Calculated properties

Compound, Symmetry, Case, Theory, Remark, Result, experiment
GeSn2N4, "Pm, #6", "substitutional C impurity at the N site (C_{N}) (site 8 of 8), on 1 of 16 sublattice sites", HSE06@PBE, -, calculated widest gap near the Fermi level 1.409 eV; calculated gap between filled and empty levels 1.409 eV; net spin moment of the cell 1 μB; largest spin moment on one atom 0.247 μB, -
stishovite (SiO2), "P42/mnm, #136", "substitutional N impurity at the O site (N_{O}), on 1 of 16 sublattice sites", LDA, -, calculated widest gap near the Fermi level 4.648 eV; calculated gap between filled and empty levels 0.400 eV, "undoped SiO2 (P42/mnm): optical gap = 8.75 eV (single crystal, 290 K, optical absorption threshold)"
Hf2ZrTiO8, Pm, -, r²SCAN, -, calculated widest gap near the Fermi level 3.483 eV; calculated gap between filled and empty levels 3.483 eV, -
ordered ZnS0.5Se0.5, "P3m1, #156", "neutral vacant Zn site (Va_{Zn}) (next to 1 S and 3 Se), simulation box of 36 atoms", GGA-PBE, "doubtful: the moment doesn't fit the electron count, so bands are partly filled on this k-mesh", calculated widest gap near the Fermi level 1.416 eV; calculated gap between filled and empty levels 0.000 eV, -
ordered Ge0.5Si2.5N4, "I-4, #82", "substitutional Bi impurity at the Si site (Bi_{Si}) (site 2 of 2), on 1 of 10 sublattice sites", HSE06, -, calculated widest gap near the Fermi level 1.620 eV; calculated gap between filled and empty levels 0.836 eV; largest spin moment on one atom 0.155 μB, -
BeZn2S2Te, Imm2, "neutral Te vacancy, 30-atom cell", r²SCAN, -, calculated widest gap near the Fermi level 2.177 eV; calculated gap between filled and empty levels 2.177 eV, -
Zr3Si3N8, "R3, #146", -, HSE06@PBE, -, calculated widest gap near the Fermi level 3.802 eV; calculated gap between filled and empty levels 3.802 eV, -
GaF3, "R-3c, #167", -, GGA-PBE, -, calculated widest gap near the Fermi level 4.792 eV; calculated gap between filled and empty levels 4.792 eV, band gap = 9.8 eV
1T-HfSe2, P-3m1, -, HSE06@PBE, -, calculated widest gap near the Fermi level 1.039 eV; calculated gap between filled and empty levels 1.039 eV, "band gap = 1.31 eV (20 K, transmittance and thermoreflectance)"
ZnCd2Cl6, "P-3m1, #164", "substitutional Ga impurity at the Cd site (Ga_{Cd}), dopant: Ga, 25%", r2SCAN+D3(BJ), -, calculated widest gap near the Fermi level 2.227 eV; calculated gap between filled and empty levels 0.239 eV, -
In2Al3GaN6, "P3m1, #156", -, PBEsol+D3(BJ), -, calculated widest gap near the Fermi level 0.778 eV; calculated gap between filled and empty levels 0.778 eV, -
AsP, -, atomically thin sheet, GGA-PBEsol, -, calculated widest gap near the Fermi level 0.539 eV; calculated gap between filled and empty levels 0.539 eV, -
ordered NaMgSb0.5As0.5, "Pmma, #51", -, HSE06+D3(BJ), -, calculated widest gap near the Fermi level 1.728 eV; calculated gap between filled and empty levels 1.728 eV, -
CuPt-type In0.5Al0.5P, -, "neutral vacant P site (Va_{P}) (next to 3 Al and 1 In), simulation box of 28 atoms", GGA-PBEsol, -, calculated widest gap near the Fermi level 0.850 eV; calculated gap between filled and empty levels 0.000 eV, "In0.5Al0.5P (alloy, F-43m): smallest direct gap = 2.69 eV (film, 5 K)"
Li3CaMnN3, R-3, -, r²SCAN, doubtful, calculated widest gap near the Fermi level 1.446 eV, "band gap = 1.19 eV (powder, diffuse reflectance)"
Ga5InP6, "P1, #1", "substitutional N impurity at the P site (N_{P}) (site 5 of 6), on 1 of 12 sublattice sites", HSE06, -, calculated widest gap near the Fermi level 0.788 eV; calculated gap between filled and empty levels 0.788 eV, -
ordered Ga0.5Al0.5N, "P3m1, #156", -, HSE06@PBE, -, calculated widest gap near the Fermi level 3.975 eV; calculated gap between filled and empty levels 3.975 eV, -
Ga4TeSe3, P3m1, -, HSE06, -, calculated widest gap near the Fermi level 1.318 eV; calculated gap between filled and empty levels 1.318 eV, -
ordered W0.5Mo0.5SSe, "P3m1, #156", "substitutional Br impurity at the S site (Br_{S}) (site 1 of 4), on 1 of 12 sublattice sites", PBE+D3(BJ), -, calculated widest gap near the Fermi level 0.305 eV; calculated gap between filled and empty levels 0.000 eV, "W0.5Mo0.5SSe (alloy, P63/mmc): optical gap = 1.74 eV (nanostructure, UV-Vis absorbance)"
NbTaO5, "Pm, #6", "neutral vacant O site (Va_{O}) (next to 1 Nb and 2 Ta), simulation box of 28 atoms", HSE06, -, calculated widest gap near the Fermi level 2.423 eV; calculated gap between filled and empty levels 0.749 eV, -
ordered In0.5Ga0.5P, "Cm, #8", "substitutional Hf impurity at the In site (Hf_{In}) (site 1 of 2), dopant: Hf, 11.1%", GGA-PBEsol, "doubtful: the moment doesn't fit the electron count, so bands are partly filled on this k-mesh", calculated widest gap near the Fermi level 1.155 eV; calculated gap between filled and empty levels 0.000 eV, undoped In0.5Ga0.5P (phase not stated): band gap = 1.8 eV
pyrite-type HAlO2, -, "substitutional N impurity at the O site (N_{O}), on 1 of 16 sublattice sites", HSE06+D3(BJ), -, calculated widest gap near the Fermi level 3.722 eV; calculated gap between filled and empty levels 3.172 eV; net spin moment of the cell 1 μB; largest spin moment on one atom 0.382 μB, -
GaAlO3, R32, "neutral H interstitial, 40-atom cell", GGA-PBEsol, -, calculated widest gap near the Fermi level 3.905 eV; calculated gap between filled and empty levels 0.000 eV, "GaAlO3 (alloy, R-3c): band gap = 6.45 eV (film, XPS energy-loss onset)"
α-PbO2-type SnO2, -, -, r²SCAN, -, calculated widest gap near the Fermi level 2.076 eV; calculated gap between filled and empty levels 2.076 eV, "SnO2 (Pbcn): band gap = 3.74 eV (film, optical transmission)"